DFT results

At the PET-OMat-S (machine-learned potential) level, tetragonal Be2GeSiBi4 [I-4] (remark: without LO-TO splitting) shows a maximum zone-center phonon frequency (no LO-TO splitting) of 448 1/cm.

At the SevenNet-l3i5 (machine-learned potential) level, trigonal NbMoInC [P-3m1] shows a Voigt–Reuss–Hill shear modulus of 57.97 GPa, an E_VRH of 155.4 GPa, a C11 of 223.7 GPa, a C12 of 102.0 GPa, a C13 of 138.4 GPa and a C33 of 275.7 GPa.

At the GW (G₀W₀@PBE) level, trigonal MgCd4Zn3S8 [P3m1] shows a calculated energy band gap of 2.17 eV.

At the MGGAC level, monoclinic C14H8S2 [P2_1/c] (at 8 GPa) shows a calculated smallest valence-to-conduction band gap at the same k-point of 2.258 eV.

According to TM, orthorhombic PtPd2Al [Fmmm] has a DOS within ~0.4 eV of E_F of 0.592 states/eV per atom.

At the DFT (r2SCAN) level, tetragonal La6Sn3O2 [I4/mmm] shows an atomic volume of 29.2 Å3/atom.

According to PBEsol+D3(BJ), triclinic C2H8ClNOSn [P-1] (remark: doubtful: it includes the strain energy of another functional's geometry) has a formation energy from the elements of -0.23 eV/atom.

According to DFT (r2SCAN), monoclinic SrSnSb2O8 [C2/m] has an atomic volume of 15.2 Å3/atom.

According to hybrid DFT (HSE06), MoRhNi2 [P4/mmm] has a calculated energy band gap of 0.00 eV.

At the hybrid DFT (HSE06) level, monoclinic Sc2GeO5 [C2/c] (+2% uniaxial strain along [010]) shows a calculated smallest valence-to-conduction band gap at the same k-point of 6.087 eV.

In experiments on NbOI2 (C2), the highest zone-centre phonon is 612 cm⁻¹ (Raman). According to MACE-MPA-0+D3(BJ) (machine-learned potential), monoclinic NbOI2 [C2/m] (remark: without LO-TO splitting) has a maximum zone-center phonon frequency (no LO-TO splitting) of 340 1/cm.

At the hybrid DFT (HSE06) level, orthorhombic PbMgSe2 [Pmc2_1] shows a calculated energy band gap of 2.38 eV.

At the mBJ level, tetragonal Hf2ZrSiO8 [P-42m] shows an optical transition energy (median) of 10.62 eV.

According to HSE12, orthorhombic LaFeO3 [Imma] has a calculated energy band gap of 4.50 eV.

At the AM05 level, rhombohedral Sb3Al2P4As [R3m] shows a calculated energy band gap of 0.00 eV.

According to DFT-PBEsol, trigonal Hg3Zn5S5Se3 [P3m1] (-0.5% biaxial strain in the (0001) plane) has a strain energy of 0.397 meV/atom and a mean in-plane normal stress in the tension-positive convention of -0.535 GPa.

At the DFT-PBEsol level, rhombohedral Ba2BiTaO6 [R-3] shows an atomic volume of 15.5 Å3/atom.

According to hybrid DFT (HSE06), tetragonal SrMg2Hg2 [I4/mmm] (+2.4% biaxial strain in the (100) plane) has a calculated energy band gap of 0.00 eV.

According to HSE06+D3(BJ), monoclinic WMo3SSe7 [Pm] has a calculated energy band gap of 1.40 eV.

According to MS-PBEl, Ru6Sn5P [Immm] has a DOS within ~0.4 eV of E_F of 0.555 states/eV per atom.

According to rigid-ion Morse (force field), Sr2GeO4 [Fddd] (+0.8% uniaxial strain along [100]) has an atomic volume of 16.7 Å3/atom.

According to rev-vdW-DF2, monoclinic ScSb3Se4Te2 [Cm] (-1% uniaxial strain along [010]) has an atomic volume of 28.5 Å3/atom.

According to DFT (r2SCAN), Pt7Pd [Fm-3m] (+1.5% biaxial strain in the (001) plane) has a DOS within ~0.2 eV of E_F of 1.844 states/eV per atom, a strain energy of 4.420 meV/atom and a mean in-plane normal stress in the tension-positive convention of 2.845 GPa.

At the r²SCANh level, orthorhombic HfGeO4 [Cmmm] shows a calculated smallest valence-to-conduction band gap at the same k-point of 3.200 eV and an optical transition energy (median) of 11.23 eV.

According to DFT (r2SCAN), monoclinic Li2CuPS4 [Pc] has a density of 2.635 g/cm3, an average nearest-neighbor distance of 2.169 Å, an a-axis length of 6.116 Å, a lattice parameter b of 6.357 Å, a unit-cell edge length c of 9.799 Å and a β (conventional cell) of 128.5 degrees.

At the DFT (r2SCAN) level, monoclinic HfZrTi2Ni4Si4 [Cm] (+0.8% uniaxial strain along [100]) shows an a-axis length of 7.102 Å, a lattice parameter b of 7.212 Å, a unit-cell edge length c of 7.067 Å, a density of 6.756 g/cm3, an average nearest-neighbor distance of 2.481 Å and a shortest center-to-vertex distance in the Zr coordination polyhedron of 2.701 Å.

According to hybrid DFT (HSE06), Ru3Al4 [R-3m] has a calculated energy band gap of 0.00 eV.

According to PBEsol+DMFT, L12 Ni3Al (-1.6% uniaxial strain along [111]) has a largest paramagnetic-state d-shell local moment at long times of 0.145 μB, a highest instantaneous on-site magnetic moment of the d electrons of 0.996 μB and a mass enhancement m*/m of 1.639.

According to mBJ, orthorhombic Al2PAs [Pmn2_1] (+1.2% uniaxial strain along [010]) has a directional harmonic mean hole mass ⟨1/m_h*⟩⁻¹ of 0.451 m_e.

According to SevenNet-l3i5 (machine-learned potential), Ca6SSe3Te2 [C2/m] has a Voigt–Reuss–Hill shear modulus of 23.25 GPa, an E_VRH of 59.23 GPa, a Poisson's ratio from the Hill-averaged bulk and shear moduli of 0.274, a longitudinal wave velocity of the polycrystalline aggregate of 4.447 km/s, an isotropic aggregate V_S of 2.481 km/s and a θ_D^el of 270.8 K.

According to HSE06+D3(BJ), Ti2SiBiTe2 [P-4m2] has a DOS within ~0.2 eV of E_F of 0.288 states/eV per atom, a Voigt–Reuss–Hill shear modulus of 52.32 GPa, an E_VRH of 134.7 GPa, a C11 of 149.5 GPa, a C12 of 106.8 GPa and a C13 of 52.98 GPa.

At the AM05 level, monoclinic BaHg4Sb2 [C2/m] (remark: doubtful: it includes the strain energy of another functional's geometry) shows a formation energy from the elements of -0.30 eV/atom.